Computed values

formula & symmetry & system & functional & remark & computed band gap [eV] & measured \\
\hline
BaSr$_{2}$TaN$_{3}$ & Amm2 & - & GW (G₀W₀@r2SCAN) & - & 1.74 & - \\
TaNb$_{3}$N$_{4}$O$_{4}$ & C2 & - & HSE06 & - & 2.18 & - \\
BiSb$_{3}$Te$_{6}$(100) & Imm2 & slab thickness = 4.3 Å & SCAN+rVV10 & - & 0.00 & bulk BiSb3Te6 (alloy, R-3m): band gap = 0.17 eV (FTIR absorption edge) \\
triclinic RuP$_{4}$ & - & - & PBEsol+DMFT & - & 1.30 & band gap = 0.64 eV (h, triclinic, powder, 400 to 550 K, thermal gap, twice the resistivity activation energy, resistivity vs temperature) \\
PdIn2 & I4/mcm & (100) surface, 13.1 Å film & v2-sregTM & - & 0.00 & - \\
rock-salt GaN(110) & - & slab thickness = 10.5 Å & HSE12 & - & 1.16 & bulk GaN (hexagonal): band gap = 3.4 eV (298 K, direct, approximate) \\
Sc3PdO & I4/mcm & (100) surface, 12.1 Å film & HISS & - & 0.00 & - \\
Ba2CaNBi & P4/mmm & - & B1WC & - & 0.36 & - \\
Sr$_{2}$AlGeAs & P2$_{1}$/m & - & PBEsol & doubtful: the gap is so narrow that the bands may be crossed or inverted & 0.06 & - \\
LaZrNi2Ge2 & P-3m1 & (11-20) surface, 4.2 Å film & PBEsol & - & 0.00 & - \\
HfTa$_{2}$Te$_{6}$ & C2/m & nanosheet, 2-layer slab & HSE06+D3(BJ) & - & 0.00 & - \\
Mg$_{3}$Y$_{2}$Au$_{4}$ & - & (10-10)-oriented film, thickness ≈ 8 Å, indices referred to the ordered cell, Pd substituted for the outermost Au & HSE12 & - & 0.00 & - \\
Rb2GeClI2Br & Immm & - & GW (G₀W₀@r2SCAN) & - & 2.30 & - \\
Si$_{2}$CSn & Fmm2 & - & LDA & - & 0.00 & - \\
Zr$_{4}$Zn$_{3}$Al(110) & P4/mmm & slab thickness = 8.6 Å & HSE06 & - & 0.00 & - \\
In$_{2}$Ga$_{3}$AsSb$_{4}$(010) & Imm2 & slab thickness = 8.8 Å & HISS & - & 1.04 & - \\
RbLiCl$_{2}$(100) & P4/nmm & slab thickness = 9.4 Å & HSE06 & - & 6.14 & - \\
CaMgGe(001) & Pnma & slab thickness = 8.3 Å & r2SCAN+rVV10 & - & 0.16 & - \\
VZrCN(11-20) & R-3m & slab thickness = 4.6 Å & HSE06 & - & 0.00 & - \\
Pt$_{2}$Ni$_{5}$ & C2/m & - & r2SCAN & - & 0.00 & - \\
Ti$_{4}$Fe(101) & I4/m & slab thickness = 11.0 Å & PBEsol & - & 0.00 & - \\
ZrIrAs(10-10) & P-62m & slab thickness = 5.7 Å & HSE06 & - & 0.00 & - \\
Ag$_{3}$Co$_{3}$Al$_{2}$ & Pm & - & HSE06 & - & 0.00 & - \\
NiPdCu4Si2 & Cmmm & - & HSE06 & - & 0.00 & - \\